Simulation summary

With optB86b-vdW, we obtain for Bi3(TeO6)(BO3) (P63) a unit-cell parameter a of 8.837 Å and a c lattice constant of 5.810 Å. As measured, it has a = 8.751, c = 5.898 Å (293 K, diffraction).
Calculations on Li₄GeS₄ (Pnma) with MS2 yield a unit-cell parameter a of 13.940 Å, a unit-cell edge length b of 7.700 Å and a c lattice constant of 6.146 Å. As measured, it has a = 14.034, b = 7.755, c = 6.15 Å (diffraction, on the paper's own axes).
Calculations on Th3P4-type Zr₃N₄ with optB88-vdW yield a unit-cell parameter a of 6.781 Å. In the lab, Zr3N4 (I-43d) shows a = 6.74 Å (powder).
Calculations on HfAu3 (Pmmn) with OFR2 yield a unit-cell parameter a of 4.790 Å, a unit-cell edge length b of 6.025 Å and a c lattice constant of 4.885 Å.
Calculations on Dy3Ga5O12 (Ia-3d) with RPBE yield a unit-cell parameter a of 12.528 Å. In the lab, Dy3Ga5O12 (Ia-3d) shows a = 12.307 Å (garnet, 298 K).
With BLYP, we obtain for CsMnBr₃ (P6₃/mmc) a unit-cell parameter a of 8.078 Å and a c lattice constant of 6.719 Å. Experiment gives it a = 7.609 Å (CsNiCl3 type).
With optB86b-vdW, we obtain for RbAg₂SbS₄ (P3₂21) a unit-cell parameter a of 6.628 Å and a c lattice constant of 16.659 Å. When it is measured, a = 6.63, c = 16.7 Å (crystal structure determination).
Calculations on chalcopyrite AgGaSe₂ with LDA yield a unit-cell parameter a of 5.836 Å and a c lattice constant of 11.023 Å. When it is measured, a = 5.992, c = 10.886 Å (chalcopyrite).